At the hybrid DFT (HSE06) level, a 2D slab of GeS [P63mc] (1-layer) (remark: doubtful) shows an IP of 7.16 eV. In experiments on GeS (orthorhombic layered, Pnma), the ionisation energy is 5.74 eV (XPS). At the vdW-DF2 level, a neutral Os-on-Li antisite (6-fold site) in Li4OsH6 [R-3c] (44-atom supercell, referenced to the pure elements) (remark: doubtful: it includes the strain energy of another functional's geometry) shows a defect formation energy of 4.87 eV. At the r²SCAN+SOC level, a Rb(001) slab [I4/mmm] (slab thickness = 5.3 Å) shows a computed energy band gap of 0.00 eV. As measured, bulk Rb (Im-3m) has a band gap of 0 eV (a metal, no gap). According to WC, KMgSbCl6 [P312] has an electron effective mass m* of 1.27 m0. According to DFT (r2SCAN), a PbSnSSe(010) slab [Cm] (slab thickness = 8.5 Å) has a surface energy γ of 0.31 J m⁻². According to PET-OMat-S (machine-learned potential), Zr2Ti3VN8 [Cm] has a VRH shear modulus G of 150.0 GPa, a Young's modulus E in the Hill approximation of 368.8 GPa, a highest phonon frequency at q = 0 for the cell used in the calculation of 717.9 cm⁻¹, a Poisson's ratio ν_H in the Hill approximation of 0.229, a polycrystalline longitudinal sound velocity of 8.732 km/s and a transverse sound velocity v_t of the polycrystalline aggregate of 5.176 km/s. At the mBEEF level, a CsSbF4(100) slab [C2] (slab thickness = 15.1 Å) shows an electron affinity χ of 2.36 eV. According to TM, a Ta4Mo(10-11) slab [R-3m] (slab thickness = 11.5 Å) has an electronic density of states near the Fermi level (within about 0.2 eV) of 1.030 states/eV per atom. According to mBEEF, a Mn-for-Ti substitution in Ti2Si3 [P63/mmc] (1 of 16 replaced) (remark: doubtful: it includes the strain energy of another functional's geometry) has a substitution energy E_sub of 1.25 eV. According to DFT-LDA, Ba4SrAu [P21/m] has a computed energy gap between occupied and unoccupied states of 0.000 eV. According to DFT (r2SCAN), a CdVO3(100) slab [Pnma] (slab thickness = 7.1 Å) has a magnetization M of 0.20 Bohr magnetons per atom. At the PET-OMat-S (machine-learned potential) level, the (11-20) surface of BaSrAu4 [P6/mmm] (4.8 Å film) shows a surface energy γ of 0.60 J m⁻². At the hybrid DFT (HSE06) level, the (110) surface of CoSn4 [I41/acd] (4.3 Å film) shows a computed energy band gap of 0.00 eV. According to DFT (r2SCAN), a SrHOCl(11-20) slab [P63mc] (slab thickness = 6.2 Å) has an electron affinity χ of 1.19 eV. According to PBEsol+DMFT, a Ga-for-Ge substitution in Mo4AlGeC2 [P-6m2] (1 of 4 replaced) has a largest screened d-shell local moment in the paramagnetic phase of 0.101 Bohr magnetons and a largest instantaneous d-shell moment m_inst of 1.744 Bohr magnetons. According to DFT (PBEsol), an AgAlO2(110) slab [I-42d] (slab thickness = 5.2 Å) has an IP of 5.97 eV. According to HISS, the (10-10) surface of La3AuAl3Si2 [P-62m] (18.7 Å film) has an electronic density of states near the Fermi level (within about 0.2 eV) of 0.359 states/eV per atom. At the HSE12 level, Cd5S4Te [I-4m2] shows a computed energy band gap of 1.64 eV. Experiment gives CdS0.8Te0.2 (alloy, wurtzite, P63mc) an optical gap of 2.0 eV (film, direct allowed transition, optical transmission). According to PET-OMAD-S (machine-learned potential), a neutral Ir vacancy (site 1 of 2) in MoIr6Rh [P-6m2] (24-atom supercell, referenced to the pure elements) has a defect formation energy of 1.82 eV. At the DFT-LDA level, Mn3CoIr2Si6 [C2/m] shows an electronic density of states near the Fermi level (within about 0.4 eV) of 0.386 states/eV per atom. According to DFT-LDA, a neutral Se-on-Pb antisite (site 1 of 2) in MgPb4Se5 [C2/m] (30-atom supercell, referenced to the pure elements) (remark: doubtful: it includes the strain energy of another functional's geometry) has a defect formation energy of 2.21 eV. At the DFT-LDA level, a HfZrRuCo(110) slab [F-43m] (slab thickness = 4.5 Å) shows a magnetization M of 0.00 Bohr magnetons per atom. According to MS-B86bl, Zr4AuAg [P4/mmm] (remark: doubtful: it includes the strain energy of another functional's geometry) has a formation energy from the elements of -0.32 eV atom⁻¹. At the DFT (r2SCAN) level, Ga4Al4As5Sb3 [P3m1] shows a unit-cell edge length a of 4.130 Å and a c-axis lattice parameter of 27.30 Å.